Relaxed structures from a DFT study of Ca on Sr's site in SrTiO3 (Pm-3m)

They can include metastable forms and reference structures, such as a clean host or a free molecule. Learned potentials proposed many of the starting structures, and made any amorphous part.

A periodic cell (CaO36Sr11Ti12), relaxed in r2SCAN:
60
Lattice="3.9067 7.8133 3.9067 3.9067 3.9067 -7.8133 -3.9067 7.8133 -3.9067" pbc="T T T"
O 1.839 11.716 -9.861
O 1.977 15.622 -9.734
O -0.013 9.694 -9.584
Sr 0.024 7.816 -7.788
O 2.119 9.812 -7.83
Sr 0.025 11.72 -7.802
O 1.765 13.623 -7.834
O 3.891 5.871 -6.097
O -0.011 9.815 -6.036
O 3.893 13.736 -6.05
O 1.896 7.813 -5.916
O 5.759 11.72 -5.938
O 1.873 15.631 -5.938
O 1.996 3.905 -5.849
Ti 1.996 5.852 -5.848
O -1.926 7.814 -5.83
Ti -1.919 9.77 -5.832
Ti 1.994 9.768 -5.831
O 1.993 11.722 -5.84
Ti 1.997 13.677 -5.845
O -0.02 5.808 -5.691
O 3.901 9.715 -5.688
O -0.016 13.613 -5.708
Sr 0.028 3.916 -3.901
O 2.126 5.886 -3.93
Sr 0.031 7.822 -3.9
Sr 3.923 7.812 -3.89
O 1.778 9.74 -3.918
O -1.776 9.802 -3.919
O 6.078 9.85 -3.921
Sr 0.029 11.728 -3.889
Sr 3.933 11.726 -3.896
O 2.112 13.722 -3.922
O 5.646 13.653 -3.922
Ca -3.783 7.839 -3.842
O -0.02 5.926 -2.15
O -0.015 13.723 -2.158
O 3.9 9.82 -2.149
O -1.891 3.903 -1.954
O 1.852 3.899 -2.009
O 1.879 11.725 -1.992
Ti -1.919 5.876 -1.937
Ti 1.986 5.865 -1.923
O 1.993 7.812 -1.942
Ti -1.92 9.784 -1.929
Ti 1.999 9.774 -1.928
Ti 5.906 9.775 -1.932
Ti 1.977 13.686 -1.925
O -0.013 9.705 -1.791
O -0.015 1.834 -1.723
Sr 0.029 3.915 0.019
O 1.774 5.823 -0.019
Sr 0.028 7.819 0.017
Sr 3.935 7.82 0.015
O 5.668 9.739 -0.01
O 2.139 9.794 -0.011
Sr 0.029 11.735 0.014
O 1.719 13.685 -0.012
Ti 2.003 5.897 1.987
Ti 1.999 9.768 1.995

A periodic cell (CaO36Sr11Ti12), relaxed in r2SCAN:
60
Lattice="3.9067 7.8133 3.9067 3.9067 3.9067 -7.8133 -3.9067 7.8133 -3.9067" pbc="T T T"
O 0.004 9.782 -9.772
O 1.951 5.867 -7.815
O 1.961 9.769 -7.819
Sr -0.005 11.722 -7.824
O 1.943 13.677 -7.821
O 3.91 5.848 -5.894
O 0.002 5.863 -5.852
Ti 1.958 5.863 -5.874
O 1.968 7.813 -5.857
Ti -1.959 9.759 -5.858
O 0 9.759 -5.868
Ti 1.953 9.775 -5.871
O 3.911 9.781 -5.851
O 1.95 11.722 -5.868
O 0.003 13.677 -5.856
Ti 1.95 13.681 -5.866
O 3.91 13.664 -5.87
O 1.966 15.629 -5.86
O 5.889 11.724 -5.825
O 1.945 1.968 -3.911
O 1.973 5.844 -3.916
O -1.976 5.89 -3.911
Sr -0.005 7.811 -3.914
Sr 3.905 7.815 -3.911
O -1.948 9.75 -3.912
O 1.949 9.778 -3.909
O 5.888 9.767 -3.911
Sr 0.001 11.718 -3.914
Sr 3.909 11.723 -3.915
Ca 7.793 11.715 -3.92
O 1.958 13.672 -3.908
Sr 3.905 15.629 -3.915
Ti -1.964 5.86 -1.969
O 0.003 5.872 -1.973
Ti 1.95 5.857 -1.961
O -1.96 7.818 -1.961
O 1.963 7.817 -1.972
Ti -1.964 9.753 -1.965
Ti 1.948 9.765 -1.965
O 3.914 9.776 -1.971
Ti 5.861 9.78 -1.963
O 5.882 11.722 -1.987
O 0.002 13.689 -1.952
Ti 1.946 13.676 -1.955
O 1.942 15.63 -1.953
O 0.003 1.944 -1.928
O 1.952 3.909 -1.94
O 0.002 9.764 -1.949
O 1.951 11.725 -1.936
Sr 0 3.902 -0.007
O 1.951 5.884 -0.003
Sr -0.002 7.811 -0.008
Sr 3.907 7.814 -0.004
O 1.973 9.749 0.001
Sr -0.004 11.72 -0.009
Sr 3.905 11.72 -0.006
O 1.955 3.911 1.939
Ti 1.958 9.755 1.949
O 1.958 11.726 1.941
Ti 1.958 5.858 1.953

A periodic cell (CaO78Sr25Ti26), relaxed in r2SCAN:
130
Lattice="11.72 3.9067 0 0 11.72 -3.9067 3.9067 0 11.72" pbc="T T T"
O 3.865 9.813 -2.109
O 7.783 13.71 -2.125
O 1.967 7.812 -1.969
Ti 1.926 9.767 -1.96
Ti 5.833 9.76 -1.961
Ti 9.75 9.762 -1.965
O 1.845 11.714 -2.022
O 5.873 11.714 -1.956
O 9.68 11.72 -2.018
Ti 9.756 13.678 -1.966
O 7.779 9.707 -1.847
O 11.683 13.62 -1.82
Ca 0.021 0.008 0.026
O 2.064 1.966 -0.018
Sr 3.885 3.904 -0.006
Sr 7.796 3.904 -0.012
O 1.791 5.844 -0.017
O 9.582 5.822 -0.016
O 5.948 5.868 -0.015
Sr 3.877 7.809 -0.008
Sr 7.788 7.805 -0.009
Sr 11.702 7.808 -0.008
O 5.697 9.747 -0.019
O 2.052 9.794 -0.022
O 9.857 9.795 -0.018
Sr 3.886 11.712 0.001
Sr 7.787 11.71 -0.012
Sr 11.695 11.713 -0.007
O 9.59 13.648 -0.019
O 3.868 5.879 1.815
O 11.682 5.857 1.757
O 7.781 9.783 1.809
O 11.686 13.696 1.802
Ti 1.93 1.943 1.948
Ti 5.848 1.948 1.948
O 5.784 3.9 1.928
Ti 9.757 5.85 1.936
Ti 1.928 5.863 1.943
Ti 5.839 5.857 1.944
O 1.891 7.811 1.907
O 5.851 7.808 1.949
O 9.714 7.806 1.908
Ti 9.739 9.761 1.943
O 5.8 11.715 1.923
Ti 9.738 13.667 1.944
O 1.936 3.899 1.959
O 9.78 3.902 1.958
Ti 1.922 9.768 1.957
Ti 5.83 9.765 1.951
O 9.758 11.717 1.961
O 13.668 15.622 1.962
O 3.867 1.901 2.074
O 7.778 5.821 2.068
O 3.872 9.734 2.062
O 11.685 9.742 2.064
O 7.778 13.644 2.084
O 1.773 1.917 3.883
O 5.969 1.958 3.889
Sr 3.88 3.91 3.894
Sr 7.787 3.902 3.895
Sr 11.695 3.899 3.896
O 2.042 5.888 3.892
O 5.698 5.851 3.893
O 9.877 5.877 3.884
Sr 3.879 7.815 3.898
Sr 7.786 7.811 3.892
Sr 11.695 7.818 3.899
O 9.603 9.741 3.892
O 5.955 9.778 3.891
Sr 3.878 11.721 3.905
Sr 7.787 11.716 3.899
Sr 11.691 11.717 3.902
O 13.503 13.639 3.889
O 9.875 13.689 3.893
O 3.872 1.977 5.697
O 7.782 5.89 5.711
O 3.87 9.806 5.695
O 11.686 9.798 5.72
O 9.701 3.904 5.82
Ti 5.834 5.862 5.846
Ti 9.745 5.857 5.847
O 5.789 7.813 5.843
O 13.607 7.809 5.807
O 9.691 11.715 5.826
Ti 5.833 1.952 5.857
O 5.858 3.902 5.853
Ti 13.65 5.863 5.859
O 9.765 7.809 5.858
Ti 5.829 9.773 5.863
Ti 9.739 9.76 5.854
Ti 13.648 9.773 5.852
O 5.861 11.715 5.867
O 13.677 11.721 5.891
Ti 9.75 13.671 5.856
Ti 13.663 13.688 5.864
O 3.872 5.825 5.971
O 11.688 5.827 5.977
O 7.774 9.728 5.982
O 11.687 13.628 5.993
O 5.669 1.933 7.801
Sr 3.883 3.919 7.798
Sr 7.786 3.905 7.803
Sr 11.695 3.909 7.802
O 9.602 5.838 7.796
O 5.955 5.861 7.796
O 13.79 5.888 7.798
Sr 3.88 7.819 7.806
Sr 7.792 7.805 7.803
Sr 11.696 7.807 7.802
O 13.511 9.722 7.797
O 5.646 9.781 7.794
O 9.861 9.774 7.797
Sr 7.787 11.721 7.805
Sr 11.689 11.707 7.804
O 13.827 13.748 7.794
O 7.773 1.988 9.611
O 3.871 5.91 9.623
O 11.681 5.904 9.62
O 5.752 3.896 9.736
O 13.58 3.902 9.707
O 9.673 7.807 9.736
Ti 5.84 1.947 9.77
O 9.774 3.902 9.765
Ti 13.666 5.848 9.776
Ti 5.841 5.855 9.756
Ti 9.752 5.856 9.756
O 13.705 7.803 9.783
O 3.867 1.847 9.943
O 7.772 5.802 9.877
O 9.592 1.937 11.704

A periodic cell (CaO78Sr25Ti26, charge +2), relaxed in r2SCAN:
130
Lattice="11.72 3.9067 0 0 11.72 -3.9067 3.9067 0 11.72" pbc="T T T"
O 0.008 5.992 -1.983
O 5.707 7.835 -1.962
Ti 5.858 9.788 -1.956
Ti 9.758 9.761 -1.955
O 3.857 10.025 -2
O 9.645 11.717 -2.002
Ti 9.813 13.676 -1.959
O 7.812 13.781 -2.029
O 2.118 7.834 -1.898
Ti 1.955 9.611 -1.943
O 7.81 9.642 -1.9
O 6.017 11.718 -1.911
O 11.72 13.528 -1.837
O 5.778 1.938 0.012
O 2.133 2.089 0.006
Sr 3.964 3.942 -0.041
Sr 7.804 3.892 -0.029
O 1.904 5.782 0.006
O 9.698 5.76 0.014
O 5.914 5.891 0.019
Sr 3.95 7.798 0.026
Sr 7.801 7.811 -0.014
Sr 11.707 7.799 -0.019
O 5.814 9.74 0.015
O 9.814 9.797 0.016
O 1.998 10.02 -0.049
Sr 7.833 11.706 0.013
Sr 11.665 11.685 0.025
O 9.683 13.62 0.019
Sr 3.997 11.714 0.077
O 0.817 0.588 1.741
O 1.928 7.843 1.799
Ti 9.646 5.805 1.938
O 11.788 5.782 1.873
O 3.901 5.924 1.914
O 9.889 7.744 1.919
O 7.834 9.712 1.921
Ti 1.948 9.807 1.937
O 11.724 13.689 1.886
O 3.9 1.702 2.032
Ti 5.941 1.942 1.959
Ti 2.116 2.098 1.955
O 5.736 3.9 1.962
O 9.817 3.896 2.04
O 7.803 5.814 2.024
Ti 1.931 5.938 1.952
Ti 5.797 5.856 1.962
O 5.884 7.809 1.996
O 3.906 9.744 2.001
Ti 9.766 9.741 1.961
Ti 5.866 9.751 1.962
O 11.735 9.753 2.019
O 5.876 11.706 1.955
O 9.784 11.695 2.011
Ti 9.761 13.659 1.962
O 2.027 3.924 2.073
O 7.819 13.648 2.055
O 1.93 1.828 3.895
O 5.928 1.978 3.923
Sr 7.808 3.884 3.933
O 5.817 5.87 3.93
O 9.823 5.893 3.918
O 2.003 5.987 3.902
Sr 3.91 7.837 3.926
Sr 7.798 7.809 3.927
Sr 11.702 7.829 3.941
O 9.708 9.703 3.917
O 5.915 9.786 3.938
Sr 3.907 11.726 3.901
Sr 7.814 11.713 3.911
Sr 11.695 11.725 3.915
O 13.61 13.571 3.899
O 9.866 13.702 3.917
Sr 3.955 3.944 3.973
Sr 11.657 3.884 3.991
O 3.916 1.976 5.813
O 7.812 5.917 5.828
Ti 9.77 5.859 5.845
Ti 13.681 5.858 5.837
O 13.649 7.816 5.758
O 11.722 9.808 5.816
O 3.904 9.857 5.814
O 9.718 11.72 5.831
Ti 13.642 13.655 5.835
Ti 5.872 1.947 5.892
O 5.904 3.916 5.903
O 9.728 3.905 5.852
O 3.91 5.823 5.911
O 11.729 5.837 5.916
Ti 5.865 5.858 5.884
O 5.802 7.849 5.926
O 9.806 7.817 5.907
Ti 5.855 9.765 5.872
Ti 9.766 9.76 5.863
Ti 13.677 9.765 5.854
O 5.918 11.743 5.894
O 11.727 13.619 5.949
Ti 9.751 13.681 5.853
O 13.698 3.913 5.988
O 7.8 9.726 5.955
O 13.729 11.725 5.955
Ca 15.483 15.512 7.557
Sr 7.869 11.717 7.748
O 5.777 1.934 7.827
Sr 3.899 3.9 7.803
Sr 7.824 3.899 7.812
Sr 11.711 3.92 7.814
O 9.722 5.845 7.827
O 5.907 5.908 7.832
O 13.749 5.949 7.826
Sr 3.874 7.793 7.804
Sr 7.85 7.772 7.79
Sr 11.721 7.814 7.806
O 13.632 9.696 7.818
O 9.81 9.797 7.827
Sr 11.72 11.712 7.808
O 13.776 13.765 7.825
O 5.729 9.953 7.895
O 7.823 2.028 9.67
O 5.75 3.911 9.706
O 13.614 3.907 9.697
O 11.717 5.966 9.725
Ti 5.853 1.912 9.798
O 9.848 3.915 9.804
Ti 5.852 5.764 9.771
O 7.808 5.763 9.826
Ti 9.761 5.871 9.756
Ti 13.67 5.869 9.753
O 13.793 7.81 9.847
O 3.915 1.843 9.904

A periodic cell (CaO78Sr25Ti26), relaxed in r2SCAN:
130
Lattice="11.72 3.9067 0 0 11.72 -3.9067 3.9067 0 11.72" pbc="T T T"
O 1.948 7.815 -1.962
Ti 1.942 9.769 -1.963
O 3.904 9.769 -1.963
Ti 5.859 9.765 -1.956
O 7.814 9.764 -1.955
Ti 9.767 9.763 -1.954
O 1.94 11.719 -1.96
O 5.865 11.718 -1.954
O 9.772 11.719 -1.957
O 7.817 13.677 -1.962
Ti 9.769 13.678 -1.962
O 11.719 13.685 -1.963
O 1.948 1.934 0
O 5.856 1.952 0
Sr 3.903 3.905 0.003
Sr 7.815 3.904 -0.002
O 1.952 5.867 -0.001
O 5.86 5.858 0.001
O 9.77 5.855 0.002
Sr 3.903 7.816 -0.003
Sr 7.812 7.812 -0.002
Sr 11.72 7.805 0
O 1.95 9.767 -0.001
O 5.858 9.765 -0.002
O 9.765 9.763 0
Sr 3.906 11.715 -0.003
Sr 7.816 11.72 -0.003
Sr 11.717 11.719 0
O 9.768 13.681 -0.004
Ti 1.942 1.94 1.947
O 1.945 3.906 1.948
O 9.782 3.903 1.927
O 11.718 5.843 1.931
Ti 9.769 5.853 1.946
O 1.951 11.718 1.949
O 3.906 1.947 1.953
Ti 5.859 1.951 1.952
O 5.857 3.905 1.956
Ti 1.949 5.858 1.952
O 3.904 5.86 1.953
Ti 5.858 5.859 1.953
O 7.814 5.85 1.954
O 1.952 7.815 1.959
O 5.861 7.811 1.954
O 9.771 7.808 1.955
Ti 1.952 9.766 1.953
O 3.906 9.763 1.954
Ti 5.861 9.765 1.952
O 7.813 9.762 1.953
Ti 9.766 9.765 1.955
O 11.717 9.769 1.957
O 5.86 11.717 1.953
O 9.765 11.72 1.951
O 7.812 13.671 1.957
Ti 9.766 13.674 1.953
O 11.719 13.673 1.955
O 1.943 1.95 3.905
O 5.864 1.95 3.905
Sr 3.902 3.901 3.901
Sr 7.812 3.905 3.908
Sr 11.716 3.904 3.898
O 9.774 5.849 3.904
O 5.858 5.862 3.907
Sr 3.906 7.811 3.906
Sr 7.813 7.811 3.907
Sr 11.719 7.811 3.907
O 5.857 9.768 3.908
O 9.763 9.766 3.908
O 13.672 9.763 3.908
Sr 3.904 11.718 3.91
Sr 7.813 11.719 3.907
Sr 11.721 11.722 3.909
O 9.769 13.673 3.908
O 13.675 13.685 3.911
Ti 5.857 1.949 5.859
O 3.905 1.951 5.851
O 5.86 3.904 5.858
O 9.764 3.905 5.865
O 3.906 5.856 5.86
Ti 5.858 5.858 5.86
O 7.812 5.859 5.856
Ti 9.765 5.857 5.859
O 11.72 5.859 5.867
Ti 13.673 5.856 5.858
O 5.855 7.814 5.868
O 9.764 7.811 5.857
O 13.674 7.81 5.864
O 3.906 9.779 5.868
Ti 5.853 9.769 5.864
O 7.81 9.769 5.867
Ti 9.766 9.765 5.861
O 11.721 9.765 5.859
Ti 13.675 9.764 5.861
O 5.845 11.717 5.868
O 9.77 11.719 5.859
O 13.679 11.723 5.862
Ti 9.763 13.673 5.861
O 11.724 13.682 5.868
Ti 13.678 13.677 5.864
O 5.849 1.946 7.815
Sr 3.908 3.903 7.814
Sr 7.806 3.901 7.817
Sr 11.718 3.906 7.813
O 13.683 5.848 7.818
O 5.862 5.853 7.813
O 9.763 5.859 7.814
Sr 3.906 7.815 7.813
Sr 7.813 7.811 7.813
Sr 11.723 7.807 7.816
O 5.837 9.786 7.813
O 9.771 9.761 7.812
O 13.673 9.765 7.813
Sr 7.804 11.715 7.814
Sr 11.719 11.718 7.813
O 13.696 13.68 7.811
Ca 15.607 15.616 7.803
O 3.906 1.938 9.792
Ti 5.852 1.942 9.775
O 7.811 1.946 9.768
O 5.855 3.903 9.774
O 9.76 3.904 9.766
O 13.694 3.907 9.796
O 11.721 5.85 9.769
O 3.906 5.858 9.765
Ti 5.858 5.858 9.767
O 7.811 5.859 9.768
Ti 9.765 5.856 9.769
Ti 13.679 5.851 9.773
O 9.768 7.81 9.766
O 13.678 7.81 9.767

A periodic cell (CaO36Sr11Ti12, charge +2), relaxed in HSE06 with forces of up to 0.17 eV/Å left:
60
Lattice="3.9067 7.8133 3.9067 3.9067 3.9067 -7.8133 -3.9067 7.8133 -3.9067" pbc="T T T"
O 0.806 12.37 -9.958
O 2.059 15.64 -9.66
O 0.028 9.652 -9.638
O 2.042 9.937 -7.853
O 1.963 13.583 -7.815
Sr -0.06 11.684 -7.734
Ti 1.839 5.824 -5.911
O 3.994 5.812 -5.923
O 2.043 7.774 -5.929
Ti -1.983 9.722 -5.86
O 0.059 9.772 -5.937
Ti 1.946 9.794 -5.902
O 5.843 11.711 -5.875
Ti 1.959 13.684 -5.945
O 3.951 13.733 -5.888
O 1.918 15.603 -5.901
O 1.996 3.901 -5.769
O 0.012 5.814 -5.767
O -1.892 7.822 -5.784
O 3.956 9.722 -5.789
O 2.043 11.703 -5.774
O 0.025 13.595 -5.815
Sr 0.065 7.812 -3.993
Sr 0.066 11.766 -3.995
O 2.02 5.925 -3.893
Sr 3.908 7.827 -3.892
O 1.918 9.725 -3.887
O 5.987 9.841 -3.878
O -1.754 9.904 -3.89
Sr 3.888 11.699 -3.929
O 5.806 13.595 -3.883
O 2.018 13.703 -3.854
Sr 3.848 15.6 -3.9
O -2.062 5.985 -3.803
O 1.861 3.931 -1.998
Ti -1.922 5.668 -1.955
Ti 1.954 5.867 -2.015
O -0.035 6.071 -2
Ti 2.048 9.731 -1.979
O 3.917 9.818 -2.011
Ti 5.955 9.799 -1.986
Ti -1.767 9.915 -2.004
Ti 1.894 13.661 -1.985
O 0.019 13.759 -1.982
O -1.802 3.903 -1.903
O 2.087 7.812 -1.882
O -0.004 9.537 -1.87
O 1.87 11.721 -1.899
O 0.028 1.847 -1.796
Sr 3.953 7.797 -0.064
Sr 0.046 3.869 -0.023
O 1.919 5.804 0.031
Sr 0.076 7.789 0.038
O 5.796 9.721 0.035
O 2.049 9.786 0.045
Sr 0.038 11.732 0.022
Sr 3.952 11.659 -0.037
Ti 1.923 5.858 1.902
Ti 1.952 9.68 1.934
Ca 3.833 7.677 3.657

A periodic cell (CaO36Sr11Ti12), relaxed in HSE06:
60
Lattice="3.9067 7.8133 3.9067 3.9067 3.9067 -7.8133 -3.9067 7.8133 -3.9067" pbc="T T T"
O 1.859 11.712 -9.841
O -0.027 9.72 -9.655
Sr 0.031 7.82 -7.789
O 2.055 9.795 -7.841
Sr 0.034 11.724 -7.795
O 1.82 13.642 -7.846
O 3.88 5.865 -6.034
O -0.026 9.793 -5.987
O 3.88 13.705 -5.995
O 1.985 3.904 -5.879
O 1.908 7.813 -5.905
O 1.961 11.72 -5.864
O 5.799 11.718 -5.906
O 1.895 15.628 -5.915
O -0.032 5.822 -5.756
Ti 2.014 5.858 -5.831
O -1.955 7.812 -5.847
O 3.887 9.737 -5.756
Ti -1.903 9.774 -5.821
Ti 2.011 9.771 -5.819
O -0.027 13.634 -5.771
Ti 2.011 13.679 -5.827
Sr 0.031 3.915 -3.891
O 2.059 5.869 -3.943
Sr 0.035 7.824 -3.892
Sr 3.933 7.814 -3.887
O -1.849 9.782 -3.929
O 1.828 9.754 -3.933
O 6.001 9.812 -3.93
Sr 0.034 11.729 -3.885
Sr 3.938 11.73 -3.885
O 2.048 13.703 -3.933
O 5.711 13.659 -3.931
Ca -3.813 7.834 -3.843
O -0.033 5.904 -2.099
O 3.889 9.806 -2.094
O -0.026 13.708 -2.098
O -1.925 3.9 -1.964
O 1.88 3.9 -1.992
O 1.974 7.812 -1.967
O 1.893 11.72 -1.983
Ti -1.906 5.881 -1.922
Ti 2.004 5.87 -1.91
O -0.025 9.717 -1.857
Ti -1.905 9.785 -1.921
Ti 2.011 9.778 -1.915
Ti 5.92 9.776 -1.917
O -1.944 11.715 -1.949
Ti 1.994 13.691 -1.907
O -0.026 1.879 -1.807
Sr 0.038 3.918 0.027
O 1.823 5.847 -0.032
Sr 0.034 7.821 0.023
Sr 3.943 7.821 0.024
O 2.067 9.775 -0.024
O 5.721 9.752 -0.021
Sr 0.039 11.728 0.024
O 1.778 13.685 -0.023
Ti 2.021 5.895 2.003
Ti 2.015 9.772 2.008

A periodic cell (CaO36Sr11Ti12, charge +1, net moment 1 μB), relaxed in HSE06 with forces of up to 0.13 eV/Å left:
60
Lattice="3.9067 7.8133 3.9067 3.9067 3.9067 -7.8133 -3.9067 7.8133 -3.9067" pbc="T T T"
Ti 2.006 9.783 -9.66
O 1.953 15.61 -9.726
O -0.023 9.704 -9.641
Ca 3.875 4.041 -7.757
Sr 0.043 7.821 -7.802
O 2.047 9.822 -7.832
Sr 0.004 11.725 -7.796
O 1.846 13.582 -7.847
Sr 3.902 15.614 -7.807
O 3.891 5.857 -6.006
O -0.022 9.766 -5.964
O 3.878 13.699 -5.966
O 1.992 3.9 -5.872
O 1.936 7.826 -5.891
O 5.829 11.721 -5.876
Ti 1.99 13.67 -5.926
O 1.892 15.613 -5.94
O -0.011 5.84 -5.797
Ti 1.991 5.878 -5.818
Ti -1.906 9.778 -5.839
Ti 2.011 9.785 -5.775
O 3.892 9.756 -5.765
O 1.953 11.724 -5.835
O -0.022 13.641 -5.784
O -1.976 7.782 -5.729
Sr 0.061 3.897 -3.904
O 2.039 5.878 -3.938
Sr 0.038 7.83 -3.888
Sr 3.932 7.818 -3.891
O -1.863 9.848 -3.922
O 1.847 9.792 -3.905
O 5.996 9.816 -3.921
Sr 0.02 11.732 -3.91
Sr 3.97 11.719 -3.9
O 2.037 13.716 -3.909
O 5.764 13.674 -3.938
O -2.056 7.763 -2.164
O -0.013 5.903 -2.054
O 3.885 9.816 -2.062
O -0.023 13.686 -2.09
Ti 2.001 13.69 -2.063
O 1.913 3.898 -2.006
O 1.986 7.821 -1.961
Ti -1.914 9.792 -1.984
Ti 1.984 5.865 -1.913
O -0.03 9.712 -1.873
Ti 2.014 9.758 -1.897
Ti 5.937 9.77 -1.935
O 1.902 11.761 -1.871
O -0.019 1.908 -1.833
Sr 0.046 3.919 0.039
O 1.851 5.839 -0.021
Sr 0.062 7.822 0.039
Sr 3.931 7.818 -0.002
O 2.047 9.744 -0.01
O 5.743 9.705 -0.002
O 1.829 13.659 -0.008
O 1.974 11.744 1.881
Ti 2.036 5.891 1.995
Ti 2.008 9.772 1.989

A periodic cell (CaO36Sr11Ti12, charge +2), relaxed in DD-RSH-CAM with forces of up to 0.19 eV/Å left:
60
Lattice="3.9067 7.8133 3.9067 3.9067 3.9067 -7.8133 -3.9067 7.8133 -3.9067" pbc="T T T"
O 0.806 12.406 -9.947
O 0.032 9.659 -9.655
O 2.032 9.91 -7.855
O 1.978 13.61 -7.818
Sr -0.058 11.682 -7.737
Ti 1.835 5.821 -5.906
O 3.994 5.834 -5.915
O 2.031 7.772 -5.923
Ti -1.972 9.726 -5.853
O 0.056 9.768 -5.928
Ti 1.952 9.789 -5.896
Ti 1.968 13.682 -5.94
O 3.95 13.715 -5.881
O 1.929 15.604 -5.895
O 1.987 3.901 -5.776
O 0.009 5.82 -5.783
O -1.9 7.819 -5.784
O 3.954 9.73 -5.804
O 2.03 11.704 -5.793
O 0.026 13.608 -5.83
Sr 0.072 7.81 -3.989
Sr 0.069 11.766 -4.003
O 2.005 5.915 -3.896
Sr 3.902 7.829 -3.884
O 1.932 9.732 -3.891
O 5.974 9.837 -3.879
O -1.768 9.908 -3.891
Sr 3.885 11.694 -3.928
O 5.814 13.591 -3.883
O 2.005 13.7 -3.855
Sr 3.843 15.603 -3.896
O -2.048 5.965 -3.803
O 1.875 3.929 -1.997
Ti -1.924 5.644 -1.952
Ti 1.959 5.867 -2.01
O -0.037 6.041 -1.991
Ti 2.043 9.733 -1.971
O 3.918 9.806 -1.999
Ti 5.949 9.795 -1.982
Ti -1.772 9.936 -1.999
Ti 1.898 13.662 -1.979
O 0.019 13.754 -1.97
O -1.82 3.886 -1.905
O 2.07 7.812 -1.899
O -0.007 9.563 -1.883
O -1.851 11.744 -1.86
O 1.881 11.719 -1.905
O 0.029 1.852 -1.809
Sr 3.954 7.798 -0.062
Sr 0.049 3.875 -0.024
O 1.93 5.817 0.026
Sr 0.076 7.787 0.037
O 5.809 9.722 0.034
O 2.039 9.773 0.041
Sr 0.037 11.732 0.027
Sr 3.957 11.654 -0.034
Ti 1.931 5.865 1.907
O 1.945 7.802 1.944
Ti 1.958 9.676 1.943
Ca 3.841 7.675 3.67

A periodic cell (CaO36Sr11Ti12), relaxed in DD-RSH-CAM with forces of up to 0.12 eV/Å left:
60
Lattice="3.9067 7.8133 3.9067 3.9067 3.9067 -7.8133 -3.9067 7.8133 -3.9067" pbc="T T T"
O 1.882 11.717 -9.828
O -0.023 9.742 -9.71
Sr 0.036 7.82 -7.792
O 2.007 9.784 -7.841
Sr 0.042 11.724 -7.788
O 1.863 13.657 -7.845
O 3.883 5.857 -5.983
O 1.925 7.812 -5.895
O -0.028 9.775 -5.94
O 1.951 11.72 -5.866
O 5.817 11.714 -5.889
O 3.877 13.689 -5.947
O 1.913 15.627 -5.9
O -0.032 5.839 -5.799
Ti 2.009 5.858 -5.838
Ti -1.907 9.772 -5.828
Ti 2.002 9.771 -5.822
O 3.885 9.751 -5.803
Ti 2.002 13.679 -5.83
Sr 0.035 3.914 -3.886
O 2.018 5.859 -3.942
Sr 0.044 7.822 -3.886
Sr 3.938 7.821 -3.883
O -1.905 9.762 -3.928
O 1.873 9.763 -3.93
O 5.934 9.787 -3.933
Sr 0.036 11.728 -3.887
Sr 3.946 11.729 -3.877
O 2.004 13.689 -3.93
O 5.76 13.665 -3.932
Ca -3.784 7.844 -3.829
O -0.028 5.891 -2.054
O -0.027 13.692 -2.051
O 1.904 3.901 -1.978
O 1.961 7.812 -1.973
O 3.885 9.792 -2.046
O 1.904 11.719 -1.974
O 5.875 11.718 -1.98
O -0.024 1.909 -1.87
O 3.878 5.839 -1.906
Ti -1.906 5.881 -1.928
Ti 1.999 5.87 -1.915
O -0.026 9.732 -1.905
Ti -1.91 9.785 -1.922
Ti 2.004 9.778 -1.919
Ti 5.912 9.777 -1.925
Ti 1.987 13.688 -1.912
O 1.938 15.623 -1.949
Sr 0.04 3.92 0.027
O 1.87 5.855 -0.033
Sr 0.038 7.821 0.029
Sr 3.946 7.822 0.03
O 2.016 9.767 -0.025
O 5.771 9.76 -0.021
Sr 0.038 11.73 0.026
O 1.831 13.688 -0.026
O 1.948 3.9 1.94
O 1.957 11.716 1.933
Ti 2.014 5.89 1.995
Ti 2.007 9.769 2.002

A periodic cell (CaO36Sr11Ti12, charge +1, net moment 1 μB), relaxed in DD-RSH-CAM:
60
Lattice="3.9067 7.8133 3.9067 3.9067 3.9067 -7.8133 -3.9067 7.8133 -3.9067" pbc="T T T"
O -0.016 9.715 -9.653
O 1.953 15.613 -9.734
Ti 1.997 9.786 -9.646
Ca 3.851 4.067 -7.754
Sr 0.041 7.819 -7.805
O 2.034 9.812 -7.82
Sr -0.003 11.727 -7.792
O 1.868 13.597 -7.839
Sr 3.892 15.611 -7.814
O 3.894 5.853 -5.984
O 3.89 13.696 -5.957
O 1.993 3.903 -5.871
O 1.941 7.824 -5.878
O -0.022 9.762 -5.937
O 5.841 11.725 -5.875
Ti 1.988 13.67 -5.92
O 1.911 15.617 -5.936
O -0.009 5.844 -5.82
Ti 1.98 5.879 -5.825
Ti -1.916 9.77 -5.837
Ti 2.003 9.783 -5.786
O 3.893 9.761 -5.772
O 1.954 11.723 -5.837
O -0.011 13.646 -5.803
O -1.974 7.776 -5.743
Sr 0.067 3.886 -3.904
O 2.019 5.873 -3.932
Sr 0.039 7.832 -3.888
Sr 3.928 7.818 -3.89
O -1.888 9.827 -3.915
O 1.866 9.786 -3.907
O 5.979 9.812 -3.919
Sr 0.004 11.722 -3.917
Sr 3.973 11.718 -3.904
O 2.025 13.714 -3.92
O 5.791 13.67 -3.937
O -2.043 7.767 -2.13
O -0.016 13.678 -2.084
Ti 1.989 13.684 -2.082
O 1.918 3.898 -1.994
O -0.011 5.898 -2.026
O 1.979 7.82 -1.958
Ti -1.921 9.786 -1.979
O 3.89 9.809 -2.046
O -0.014 1.913 -1.853
Ti 1.984 5.865 -1.917
O -0.024 9.723 -1.888
Ti 2.007 9.764 -1.91
Ti 5.928 9.769 -1.942
O 1.913 11.758 -1.891
Sr 0.047 3.917 0.043
O 1.869 5.845 -0.017
Sr 0.065 7.824 0.039
Sr 3.923 7.825 -0.011
O 2.031 9.749 -0.013
O 5.767 9.712 0.001
O 1.848 13.655 -0.01
O 1.973 11.749 1.888
Ti 2.027 5.89 1.991
Ti 2.002 9.778 1.975
